First-principles data

| crystal | space group | system | functional | result | measured |
|---|---|---|---|---|---|
| S$_2$Sn(001) surface | Fd$\bar{3}$m, cubic | 7.9 Å thick | HSE06@PBE | electron affinity (EA) 4.68 eV | S2Sn (2H polytype, hexagonal layered, P-3m1): electron affinity = 4.16 eV (single crystal, (001) face, 300 K, IPES and XPS secondary electron cut-off) |
| KAgCu6O4 | R-3m | - | DFT (PBEsol) | theoretical energy band gap 1.03 eV | - |
| 2H-S$_2$W | - | sheet, 3L | rev-vdW-DF2 | VBM depth below vacuum 5.43 eV | S2W (R3m): ionisation energy = 5.74 eV (film, 1 layer) |
| body-centered cubic Li | - | - | DFT (PBEsol) | average volume per atom 20.4 Å³/atom | volume = 21.61 Å³/atom (293 K, diffraction) |
| Au$_3$CuSn$_4$(100) surface | C2/m, monoclinic | 16.1 Å thick | DFT-LDA | WF 4.49 eV | - |
| BiSbTe3 | P2/m | sheet, 2 layers | optB88-vdW | electron affinity (EA) 4.41 eV | - |
| Y2InN3 | P4/mmm | - | r2SCAN meta-GGA | a 3.421 Å; c-axis length 14.42 Å; mass per unit volume 6.584 g/cm3; average nearest-neighbor distance 2.379 Å; mean separation ⟨d⟩ between yttrium and its 6 closest neighbors 2.417 Å | - |
| Br$_2$Pb | R$\bar{3}$m, rhombohedral | sheet, 3L | rev-vdW-DF2 | average nearest-neighbor distance 3.062 Å; vertical distance between the top and bottom atoms 16.13 Å; average interlayer distance d 6.370 Å | - |
| Co$_3$Mo$_3$W$_2$ | C2, monoclinic | - | DFT (PBEsol) | mass per unit volume 12.78 g/cm3; average nearest-neighbor distance 2.506 Å; a 5.135 Å; lattice parameter b 8.513 Å; c-axis length 5.247 Å; angle β between the conventional lattice vectors a and c 109.4 deg | - |
| Bi$_2$K$_2$S$_6$Sn | P$\bar{3}$1m, trigonal | - | RPBE | electron effective mass m* 0.73 m_e | - |
| quartz-type GeO$_2$(0001) surface | - | 9.6 Å thick | optB88-vdW | VBM depth below vacuum 8.48 eV | - |
| RuIr | R-3m | - | r2SCAN meta-GGA | electronic density of states near the Fermi level (within about 0.2 eV) 0.880 states/eV per atom; ⟨v$_F$⟩ 7.134 10⁵ m/s | - |